First-principles data

Bi2NiHf6 in P-62m, No. 189; DFT-r2SCAN; K0: 121 GPa
GdFeO3-type VYO3; PBE0; calculated minimum direct energy gap: 3.19 eV; D_calc: 5.57 g cm⁻³; decomposition energy (negative if stable): -32 meV per atom; vs expt.: band gap 1.7 eV (perovskite, single crystal, RIXS at O K edge)
ordered Hf0.5Zr0.5TiAs in I4mm, No. 107; DFT-r2SCAN; K0: 148 GPa
Ta2AlO6 in P42/mnm, No. 136; DFT-r2SCAN; lowest optical phonon frequency at Γ: 85 cm⁻¹
WLu6O12 in R-3, No. 148; DFT-r2SCAN; r2SCAN Boltzmann-transport lattice thermal conductivity κl along the best-conducting direction at 300 K: 4.72 W/m·K
AgMnInTe3 in Cm, (20-1) surface; DFT-r2SCAN; surface energy σ: 0.32 J m-2
CdMgY in P-62m, No. 189; DFT-r2SCAN; D_calc: 4.99 g cm⁻³; decomposition energy (negative if stable): -17 meV per atom; atomization energy per atom: 2.60 eV/atom; density of states at the Fermi level: 0.80 per eV per atom
chalcopyrite zinc tin diarsenide in I-42d, No. 122; r²SCAN+rVV10; r2SCAN Boltzmann-transport lattice thermal conductivity κl along the best-conducting direction at 300 K: 18.69 W/m·K; isotope effect P = κ_pure/κ_nat − 1 on the lattice thermal conductivity at 300 K in vdW-corrected r2SCAN: 2.73 %
CeLiF5 in I41/a, No. 88; r²SCAN+rVV10; heat of formation: -3.79 eV/atom
beta-chromium orthophosphate; Boltzmann equation in r²SCAN+U (remark: without scattering by spins); lattice thermal conductivity anisotropy κ_max/κ_min at 300 K (r2SCAN+U, BTE): 1.38; smallest principal value of the lattice thermal conductivity tensor at 300 K from the Boltzmann transport equation with r²SCAN+U: 29.49 W/m·K; r2SCAN+U direction-averaged lattice thermal conductivity κL at 300 K: 33.36 W/m·K
DySe in Fm-3m; DFT-r2SCAN; D_calc: 8.52 g cm⁻³; decomposition energy (negative if stable): -31 meV per atom; density of states at the Fermi level: 0.47 per eV per atom
Be3Co4B in P4/mmm, No. 123; r²SCAN, for the best-conducting or the mean polarisation (remark: above a zero of ε1 at 1.69 eV that is too damped to count); lowest plasmon energy for the most conductive or the average polarisation: 17.55 eV
Sr3MoO6 in R-3; a calculation of effective masses (r²SCAN on HSE06's structure, without spin-orbit coupling); energy separation to the next band at the valence band maximum: 0.08 eV
Al5Zr4 in I4/mmm, No. 139, (110)-oriented surface; DFT-r2SCAN; vacuum work function: 4.18 eV
PdWTi2 in Fm-3m, No. 225; r²SCAN, with independent particles; film extinction coefficient at 193 nm: 2.34; refractive index n of the film at 193 nm: 1.22; thickness giving an optical density (OD) of 3 at a wavelength of 193 nm: 47 nm
Cd5SeS4 in R3m; G₀W₀@r²SCAN, with spin-orbit coupling where it matters, averaged at 300 K, over all directions; average electron effective mass (G0W0): 0.165 m_e
La2B4O9 in P-1, No. 2; DFT-HSE06; heat of formation: -3.00 eV/atom
spinel cobalt(II) chromite in Fd-3m, No. 227; DFT-r2SCAN; mean free path above which phonons carry half of the heat at 300 K (Boltzmann transport, r²SCAN): 192.0 nm; r2SCAN BTE 4ph share of heat-carrying phonon scattering at T = 300 K: 4.0 %
α-sodium tetrathiophosphate; DFT-r2SCAN; total magnetic moment per atom: 0.00 Bohr magnetons per atom
In4LaCa3 in R-3m, No. 166, (01-18)-oriented surface; r²SCAN+rVV10; surface energy σ: 0.83 J m-2
Pd5Ba7 in C2/m, No. 12; linear response in r²SCAN; electron-phonon mass enhancement parameter λ at the r2SCAN level, after any spin-orbit coupling correction: 0.26
LiHgVO4 in P-421m; r²SCAN+rVV10; total magnetic moment per atom: 0.00 Bohr magnetons per atom
zinc thioindate in R3m, No. 160; r²SCAN's bands fitted to HSE06's (with spin-orbit coupling); HSE06+SOC band gap of the bands used: 1.07 eV
CoMn2B2 in Cmmm, No. 65, (010)-oriented surface; DFT-r2SCAN; surface energy σ: 2.78 J m-2